Calculations on AuCoTi4 (space group P4/mmm) with SevenNet-0 (machine-learned potential) yield a V/N of 15.7 Å^3/atom.

Calculations on Mn5Ta4Ti (space group P4/mmm) with PET-OMat-S (machine-learned potential) yield a V/N of 14.1 Å^3/atom.

Calculations on CoNb7 (space group Im-3m) with HISS yield a V/N of 17.2 Å^3/atom.

Calculations on Sn3Si2GeN8 (space group Cm) (at 10 GPa) with vdW-DF-cx yield a V/N of 10.7 Å^3/atom.

Measurements on Pd2Si (P-62m) find a volume of 13.94 Å³/atom (diffraction). Calculations on Pd2Si (space group P-62m) with SevenNet-0 (machine-learned potential) yield a V/N of 14.6 Å^3/atom.

Calculations on AlNb2 (space group I4/mmm) with r²SCAN yield a V/N of 17.4 Å^3/atom.

With r²SCAN, we obtain for V2MnPbK2O8 (space group P-3m1) a V/N of 14.3 Å^3/atom.

Calculations on Ga5SeS4 (space group Immm) with PET-OMAD-S (machine-learned potential) yield a V/N of 18.1 Å^3/atom.

With HSE06, we obtain for Ir2PtCoGe2Si6 (space group Pm) (ε_biax = -2% in the (001) plane) a V/N of 15.0 Å^3/atom.

With r²SCAN, we obtain for ZnCdSn4O6 (space group Pm) a V/N of 18.1 Å^3/atom.

With r²SCAN, we obtain for B7N5P2 (space group R3m) (ε_biax = +0.75% in the (11-20) plane) a V/N of 7.5 Å^3/atom.

With PBEsol, we obtain for Al2Ga2NP3 (space group P3m1) (+3% [0001] uniaxial strain) a V/N of 18.0 Å^3/atom.

In the lab, PbHfS3 (Pnma) shows a volume of 23.40 Å³/atom (diffraction). With PET-OMat-S (machine-learned potential), we obtain for PbHfS3 (space group R3c) a V/N of 24.3 Å^3/atom.

When C2H9N4O4P (Cc) is measured, the volume is 9.31 Å³/atom (293 K, diffraction). With HSE06+D3, we obtain for C2H9N4O4P (space group Cc) a V/N of 8.9 Å^3/atom.

Calculations on L12 Pd3Cr (space group Pm-3m) (ε_biax = +0.8% in the (001) plane) with r²SCAN yield a V/N of 14.8 Å^3/atom.

Calculations on Pt3ReY2Si4 (space group P-4m2) with HSE12 yield a V/N of 16.9 Å^3/atom.

Calculations on Al3Ga2InP6 (space group R3) with GFN1-xTB (tight binding) yield a V/N of 22.4 Å^3/atom.

Calculations on Ga4AuPt3Sr2 (space group P-4m2) (ε_biax = -1% in the (001) plane) with PBEsol yield a V/N of 19.9 Å^3/atom.

Calculations on Pd3Pt3Fe (space group Cm) with PET-OMat-S (machine-learned potential) yield a V/N of 14.7 Å^3/atom.

With rev-vdW-DF2, we obtain for As2S2Se (space group R3m) (ε_biax = -0.5% in the (0001) plane) a V/N of 21.1 Å^3/atom.

With r²SCAN, we obtain for AlNi7Ge2 (space group I4/mmm) (ε_biax = -0.75% in the (001) plane) a V/N of 12.2 Å^3/atom.

With SevenNet-0+D3(BJ) (machine-learned potential), we obtain for HfY4Si3O14 (space group R-3m) a V/N of 10.9 Å^3/atom.

Calculations on CrGa2TeO8 (space group Cmmm) (ε_biax = +2.4% in the (001) plane) with r²SCAN yield a V/N of 10.6 Å^3/atom.

With PBEsol, we obtain for AlCo2Si2 (space group P-3m1) (ε_biax = -1% in the (0001) plane) a V/N of 11.9 Å^3/atom.